Computed values

| Compound | Symmetry | Case | Theory | Remark | Result | measured |
|---|---|---|---|---|---|---|
| GeSiN2O | Cc | biaxial ε_∥ = +3%, (010) plane | GGA-PBEsol | - | volume 14 Å³/atom | - |
| MgLu2O4 | I4/mmm | under 3 GPa | LDA | without LO-TO splitting | highest-frequency Γ mode without LO–TO splitting 987 1/cm | - |
| rhodochrosite (manganese carbonate) | - | biaxial ε_∥ = -1%, (0001) plane | GGA-PBE | - | largest local magnetic moment (spin contribution) 4.487 μB; energy difference ΔE with respect to the unstrained lattice 1.577 meV/atom; average in-plane stress (tensile positive) -2.120 GPa | unstrained MnCO3 (calcite, R-3c): ordered moment 5 μB (for Mn) |
| ScCu2GaO4 | C2/m | cell parameters taken from ScCu2InO4 | GGA-PBEsol | - | average nearest-neighbor distance ⟨d_NN⟩ 1.925 angstrom; Ga-site bond length averaged over the 6 nearest neighbours 2.088 angstrom | - |
| GaAl2P3 | Imm2 | - | GFN1-xTB (tight binding) | - | minimum optical phonon frequency ω_min at the Γ point (imaginary modes negative) 99.93 1/cm | - |
| Zr3Mn | Cmmm | on the lattice of Ti3Mn | GGA-PBE | - | average nearest-neighbor distance ⟨d_NN⟩ 2.510 angstrom; first-shell ⟨d⟩ at the Zr site 2.881 angstrom | - |
| In5AlP6 | P-4m2 | under 6 GPa | HSE06@PBE | - | computed bandgap energy 2.1 eV | - |
| Ni3CdGe4S8 | Pm | - | r²SCAN | doubtful | average DOS within approximately ±0.4 eV of the Fermi level 0.391 states/eV per atom; spin polarization ratio near the Fermi energy -24.68 %; largest local magnetic moment (spin contribution) 1.002 μB | - |
| Sr2TiSnO6 | P4/mmm | - | r²SCAN | - | heat of formation -3.0 eV/atom | - |
| TaNbCN | P3m1 | uniaxial [0001] strain of +1.2% | GGA-PBEsol | - | average DOS within approximately ±0.2 eV of the Fermi level 0.517 states/eV per atom; average Fermi velocity 3.788 10⁵ m/s; energy difference ΔE with respect to the unstrained lattice 3.803 meV/atom; σ_uniaxial (tensile > 0) 9.266 GPa | - |
| CoCuAl | F-43m | biaxial ε_∥ = +1%, (111) plane | PW91 | - | average DOS within approximately ±0.2 eV of the Fermi level 1.096 states/eV per atom; average Fermi velocity 2.489 10⁵ m/s; spin polarization ratio near the Fermi energy -50.61 %; largest local magnetic moment (spin contribution) 0.906 μB | - |
| MgZnAsI | P3m1 | - | PBE+D3 | - | orientationally averaged effective hole mass (harmonic average) 0.385 m_e | - |
| δ3-molybdenum mononitride | - | uniaxial [0001] strain of +3.6% | GGA-PBEsol | - | lattice constant a 5.626 angstrom; c-axis lattice parameter 5.833 angstrom; crystal density 9.137 g/cm^3; average nearest-neighbor distance ⟨d_NN⟩ 2.146 angstrom; minimum first-shell distance around N 2.126 angstrom; distance from nitrogen to the furthest atom in its first coordination sphere 2.243 angstrom | unstrained MoN (hexagonal, N superlattice, P63mc): a = 5.725, c = 5.608 Å; unstrained MoN (phase not stated): density 9180 kg/m³ |
| PtReS4 | P2/m | - | rev-vdW-DF2 | - | volume 18 Å³/atom | - |
| bismuth telluride | - | sheet, biaxially strained in plane by +2.25% | r²SCAN | without LO-TO splitting | highest-frequency Γ mode without LO–TO splitting 139 1/cm | - |
| RhCo | P4/mmm | - | LDA | - | crystal density 11.65 g/cm^3; average nearest-neighbor distance ⟨d_NN⟩ 2.523 angstrom | - |
| vacancy-ordered double perovskite cesium hexachloroplatinate | - | biaxial ε_∥ = +1.5%, (001) plane | GGA-PBEsol | without LO-TO splitting | highest-frequency Γ mode without LO–TO splitting 333 1/cm | unstrained Cs2PtCl6 (Fm-3m): highest zone-centre phonon 338.9 cm⁻¹ (low-temperature Raman) |
| titanium orthosilicate | Cmmm | - | r²SCAN | doubtful: two programs disagree under PBEsol | minimum optical phonon frequency ω_min at the Γ point (imaginary modes negative) 153.6 1/cm | - |
| ordered In0.25Al0.75 | P-6m2 | - | r²SCAN | - | minimum optical phonon frequency ω_min at the Γ point (imaginary modes negative) 37.34 1/cm | - |
| KCuH3 | Pm-3m | - | GGA-PBEsol | doubtful | average DOS within approximately ±0.2 eV of the Fermi level 0.141 states/eV per atom | - |
| ordered PdTe0.5Se0.5S | - | sheet | GGA-PBE | doubtful | ionisation energy 5.2 eV | - |
| Co7Cu | C2/m | uniaxial [001] strain of +0.5% | MEAM (force field) | - | energy difference ΔE with respect to the unstrained lattice 0.166 meV/atom; σ_uniaxial (tensile > 0) 0.928 GPa | - |
| CdHg3Zn2S6 | P3m1 | - | GGA-PBEsol | doubtful: it includes the strain energy of another functional's geometry | heat of formation -0.4 eV/atom | - |
| HAlO2 | Pa-3 | uniaxial [001] strain of +0.8% | r²SCAN | - | orientationally averaged effective hole mass (harmonic average) 1.133 m_e; energy difference ΔE with respect to the unstrained lattice 0.559 meV/atom; σ_uniaxial (tensile > 0) 3.322 GPa | - |